Simulation summary

Within r²SCAN, Ti20Ga7Sn8 (Cmcm) is found to have a formation energy per atom of -0.5 eV per atom. The (100) surface of AlTe (C2/m) was studied in r²SCAN+rVV10, where its E_vac − E_VBM equals 5.2 eV. Within r²SCAN, orthorhombic LiIr3Ge2 (Pnma) is found to have a magnetic moment of 0.0 Bohr magnetons per atom. tetragonal Ca2ZnN2 (I4/mmm) was studied in r²SCAN, where its volume per atom equals 16 Å³/atom. Experimentally, it has a volume of 16.26 Å³/atom (diffraction). Within r²SCAN, the (201) tetragonal Sr5O2(AsO4)2 surface (P4212) (remark: perhaps lowered by a distortion) is found to have an E_surf of 0.7 J m⁻². the (21-31) rhombohedral Ba4Zn4Ge19 surface (R3c) was studied in r²SCAN (remark: may be polar), where its E_surf equals 0.8 J m⁻². tetragonal Na2Ga2ThSi3O12 (I41/acd) was studied in r²SCAN, where its formation energy per atom equals -2.8 eV per atom. Within r²SCAN+rVV10, orthorhombic Zr2In2Si3Te (Pmmn) is found to have an elongation of the equilibrium crystal shape of 1.07, an equilibrium crystal shape (ECS) flatness of 4.73, a largest {hkl} Wulff area fraction of 72 %, a Wulff-averaged surface energy of 0.53 J m⁻², a nanoparticle formation energy (size 5 nm) of -0.456 eV per atom and a sphericity of the equilibrium crystal shape of 0.62. Within G0W0@r²SCAN, with the vacuum from r²SCAN, the (102) monoclinic La6Ac2O10NF surface (Pm) is found to have an EA (G0W0) of 0.37 eV and an IP (G0W0, most stable surface) of 4.57 eV. triclinic Ag3Al5S9 (P1) was studied in r²SCAN+rVV10, where its calculated bandgap equals 2.4 eV. The (10-2) surface of ScHf8TiN12 (P-1) was studied in r²SCAN, where its E_surf equals 1.9 J m⁻². Within r²SCAN, tetragonal ordered Mg0.5Zn0.5O (P4/nmm) is found to have a r2SCAN electronic dielectric constant of 3.81. Within r²SCAN, tetragonal Lu2UO6 (P42/mnm) is found to have a formation energy per atom of -3.7 eV per atom. monoclinic PdAlF5 (C2/c) was studied in HSE06, where its calculated bandgap equals 3.8 eV. monoclinic NiTi2Te4 (P2/c) was studied in r²SCAN, where its mass density equals 6.74 g/cm3, its E_compound − E_competing phases equals 95 meV atom⁻¹, its E_coh equals 3.94 eV per atom and its N(E_F) equals 0.43 per eV per atom. Within HSE06, as a correction to r²SCAN+rVV10, the (121) monoclinic K4Ba8SbAs3O4 surface (Pm) (against: Si) is found to have an E_vac − E_VBM (HSE06) of 1.96 eV and an electron affinity (EA) from the HSE06 hybrid functional of 0.79 eV. hexagonal Pb3Zr6N4 (P-6m2) (without spin polarization) was studied in r²SCAN, where its formation energy per atom equals -1.2 eV per atom. The V_Te^0 defect in tetragonal ordered Mg0.5Zn0.5Te (I-42d) (μ_Te at the Te-rich limit) was studied in r²SCAN+rVV10, where its formation energy E_f equals 3.6 eV. Within r²SCAN, LiMg2InF8 (P2/c) is found to have a formation energy per atom of -3.4 eV per atom. Ag7V8O24 (P1) was studied in r²SCAN, where its volume per atom equals 13 Å³/atom. A neutral Se vacancy in LuCdAsSe (Pnma) was studied in r²SCAN+rVV10, where its ΔM_tot per vacancy equals 0.00 μB. Within r²SCAN, orthorhombic TmAgSe2 (P212121) is found to have a volume per atom of 24 Å³/atom. The (013) surface of η-Ta2N3 (Pnma) was studied in r²SCAN, where its electron work function equals 4.2 eV. tetragonal MnBe2P2 (P42/nmc) was studied in r²SCAN, where its volume per atom equals 15 Å³/atom. Within r²SCAN+rVV10, MnSn2S2Cl2 (C2/m) is found to have a formation energy per atom of -1.0 eV per atom. the (01-18) rhombohedral ordered Cd0.75Zn0.25O surface (R-3m) was studied in r²SCAN+rVV10, where its ionisation energy I at the semilocal level equals 5.02 eV and its EA (semi-local DFT) equals 4.74 eV. Within r²SCAN, monoclinic Sr6Sn2O (P21/c) is found to have a calculated bandgap of 0.3 eV. Within r²SCAN, cubic Ti4Co7Si6 (Im-3m) is found to have a compression modulus of 207 GPa. the (001) tetragonal AlTi2N3 surface (P4/nmm) (slab: large) was studied in r²SCAN, where its energy of hydrogen adsorption with the regularized-restored SCAN (r²SCAN) functional equals 0.16 eV. Within r²SCAN, triclinic Li2Cu2Mg2PH4Br9 (P1) is found to have a modulus of rigidity (G) of 6 GPa and a Young's modulus of 15 GPa. cubic MgRhIn2 (Fm-3m) was studied in r²SCAN+rVV10, where its calculated bandgap equals 0.0 eV. The (100) surface of rock-salt TaC (Fm-3m) was studied in LDA, where its electron work function equals 4.0 eV. When TaC (Fm-3m) is measured, the work function is 3.8 eV.